DFT results

Q: What does hybrid DFT (HSE06) give for the (1 1 0) surface of CoKRb$_2$H$_6$ (space group Fm$\bar{3}$m) (11.7 Å film)?
A: The calculated smallest direct gap is 3.030 eV.

Task: estimate the DFT (LDA) result for the (1 0 1) surface of Cu$_2$BeI$_4$ (space group I$\bar{4}$2m) (15.8 Å film).
Answer: calculated smallest direct gap 1.919 eV

Task: estimate the hybrid DFT (HSE06) result for the (0 1 0) surface of ordered Mg$_{0.4}$Cd$_{0.6}$Se$_{0.4}$Te$_{0.6}$ (space group Imm2) (8.9 Å film).
Answer: calculated smallest direct gap 2.370 eV

Task: estimate the hybrid DFT (HSE06) result for BeGeN$_2$ (space group Pna2$_1$).
Answer: calculated smallest direct gap 5.095 eV
In experiments on BeGeN2 (Pmc21), the band gap is 4.9 eV (powder, diffuse reflectance).